Simulation summary

Sc2InGaN4 [R3m, rhombohedral] was studied in r2SCAN (remark: without LO-TO splitting), where its highest optical phonon frequency at Γ equals 655 cm⁻¹.

CaGaAlS4 [P4/nbm] was studied in PET-MAD-S 1.6 (machine-learned potential), where its bulk modulus B0 equals 42 GPa.

NiAs-type chromium monotelluride was studied in PBEsol, where its lowest optical-branch frequency at the BZ center (negative for an imaginary mode) equals 126.5 cm⁻¹.

silicon carbide [I212121, orthorhombic] (-1% biaxial strain parallel to (001)) was studied in r2SCAN, where its lowest optical-branch frequency at the BZ center (negative for an imaginary mode) equals 253.2 cm⁻¹.

Within PBEsol, SnSi5 [I-4m2, tetragonal] is found to have a C33 of 132.9 GPa, a C44 of 60.49 GPa, a Hill-averaged Poisson ratio of 0.243, a Vickers hardness (empirical model) of 7.624 GPa, a speed of sound (longitudinal, polycrystalline) of 6.774 km s⁻¹ and a polycrystalline transverse sound velocity of 3.947 km s⁻¹.

AgTlSnClF5 [P1, triclinic] was studied in PBEsol, where its Hill-averaged shear modulus GH equals 5.39 GPa, its aggregate Young's modulus Y (VRH) equals 14.43 GPa, its maximum phonon frequency at Γ (simulation cell) equals 517.6 cm⁻¹, its energy relative to the composition-weighted average of AgTlSnF6 and AgTlSnCl6 in their P312 forms equals -11.73 meV per atom, its Hill-averaged Poisson ratio equals 0.340 and its speed of sound (longitudinal, polycrystalline) equals 2.095 km s⁻¹.

Within r2SCAN, Ru2AlP [P4/mmm, tetragonal] is found to have a basal-plane ρλ of 13.17 10⁻¹⁶ Ω m² and a c-axis resistivity scaling figure of merit (ρ0λ) of 24.18 10⁻¹⁶ Ω m².

Within PET-OMat-S (machine-learned potential), Ba2IrNiO6 [Fm-3m, cubic] (+1% biaxial strain parallel to (001)) is found to have an energy relative to the unstrained structure of 1.788 meV per atom and a direction-averaged in-plane stress σip (positive for tension) of 2.017 GPa.

Within r2SCAN-L, ordered ZnS0.5Se0.5 [P-4m2, tetragonal] is found to have a volume per atom of 21 Å^3/atom.

Al7P2As5 [R3m, rhombohedral] was studied in PET-OMAD-S (machine-learned potential) (remark: without LO-TO splitting), where its highest optical phonon frequency at Γ equals 441 cm⁻¹.

Within PBEsol, carbon [Fd-3m, cubic] (+1.5% biaxial strain parallel to (110)) is found to have a lowest optical-branch frequency at the BZ center (negative for an imaginary mode) of 1250 cm⁻¹, a one-third of the trace of the high-frequency dielectric tensor of 5.924 and a long-wavelength index of refraction (isotropic average) of 2.434. Experiment gives unstrained C (diamond, Fd-3m) an electronic permittivity of 5.66 (square of refractive index) and a refractive index of 2.42 (at 514.5 nm).

ordered SnS0.5Te0.5 [R-3m, rhombohedral] was studied in PBEsol, where its theoretical bandgap equals 0.0 eV.

Within LDA, Hf2Co [I4/mcm, tetragonal] is found to have a density of states within about 0.2 eV of the Fermi energy of 1.034 states/eV per atom.

ordered Ge0.5Si0.5C [P-4m2, tetragonal] (+2.4% biaxial strain parallel to (001)) was studied in PBEsol, where its lowest optical-branch frequency at the BZ center (negative for an imaginary mode) equals 281.6 cm⁻¹, its lattice thermal conductivity (κxx + κyy + κzz)/3 at 300 K equals 186.1 W/(m K), its lattice thermal conductivity perpendicular to the c axis at 300 K equals 203.8 W/(m K), its c-axis component of the lattice thermal conductivity tensor at 300 K equals 150.7 W/(m K) and its isotropic average of the lattice thermal conductivity tensor at 300 K in the absence of isotopic disorder equals 266.3 W/(m K).

Within PBEsol, AuAgInSn3 [Pmm2, orthorhombic] is found to have a density of states within about 0.4 eV of the Fermi energy of 0.413 states/eV per atom, a maximum phonon frequency at Γ (simulation cell) of 146.9 cm⁻¹ and an energy relative to the composition-weighted average of AuAgIn4 and AuAgSn4 in their P4/mmm forms of 0.014 meV per atom.

Within r2SCAN, ScInAl2N4 [R3m] (+0.5% biaxial strain in the (0001) plane) is found to have an energy relative to the unstrained structure of 0.786 meV per atom and a direction-averaged in-plane stress σip (positive for tension) of 2.759 GPa.

Within LDA, LiHgSBr [P3m1, trigonal] is found to have a formation energy of -1.1 eV per atom.

Within LDA, InGa4N3As2 [R3m, rhombohedral] is found to have a formation energy of -0.2 eV per atom.

Cs2O8IBr [I-4m2] was studied in r2SCAN+D3(BJ)-ATM (remark: without LO-TO splitting), where its highest optical phonon frequency at Γ equals 893 cm⁻¹.

InN [F-43m] (-1.6% biaxial strain in the (001) plane) was studied in GFN1-xTB (tight binding), where its volume per atom equals 17 Å^3/atom. As measured, unstrained InN (P63mc) has a volume of 15.39 Å³/atom (diffraction).

Within PBEsol, TaWMo2Si8 [Pmmm, orthorhombic] (remark: without LO-TO splitting) is found to have a highest optical phonon frequency at Γ of 434 cm⁻¹.

dicopper oxide [P43212, tetragonal] was studied in HSE06 (remark: doubtful: it includes the strain energy of another functional's geometry), where its E − E(Pn-3m) equals 145.1 meV per atom.

NbTaV [Imma, orthorhombic] was studied in r2SCAN, where its formation energy equals 0.1 eV per atom.

KMgAsCl6 [P312] was studied in PET-MAD-S 1.6 (machine-learned potential) (remark: without LO-TO splitting), where its highest optical phonon frequency at Γ equals 315 cm⁻¹.

ZrTiFeAl3 [R3m, rhombohedral] was studied in PBEsol, where its C13 equals 74.53 GPa, its C33 equals 240.4 GPa, its C44 equals 88.25 GPa, its maximum site-projected spin moment equals 1.533 μB, its Hill-averaged Poisson ratio equals 0.224 and its speed of sound (longitudinal, polycrystalline) equals 7.021 km s⁻¹.

VTaNbC3 [P4mm] was studied in PBEsol, where its formation energy equals -0.6 eV per atom.

Within LAK, FeB-type TiSi [Pnma] (+1% biaxial strain in the (001) plane) is found to have a density of states within about 0.2 eV of the Fermi energy of 0.270 states/eV per atom.

GeBi2Te4 [R-3m, rhombohedral] (under 1.5 GPa pressure) was studied in r2SCAN+rVV10 (remark: without LO-TO splitting), where its highest optical phonon frequency at Γ equals 157 cm⁻¹. Measurements on GeBi2Te4 (R-3m) at ambient pressure find a highest zone-centre phonon of 152 cm⁻¹ (single crystal, 300 K, Raman scattering).

NbRhCo4 [F-43m, cubic] was studied in PBEsol, where its volume per atom equals 12 Å^3/atom.

CsRbAuP [P21/m, monoclinic] was studied in optB88-vdW, where its theoretical bandgap equals 0.8 eV.

Within r2SCAN+D3(BJ), InGaSeTe [P3m1, trigonal] (-1.5% biaxial strain parallel to (0001)) is found to have a volume per atom of 29 Å^3/atom.

Within HSE06, Na2AgCuSe2 [P-6m2] is found to have a bulk modulus B0 of 36 GPa.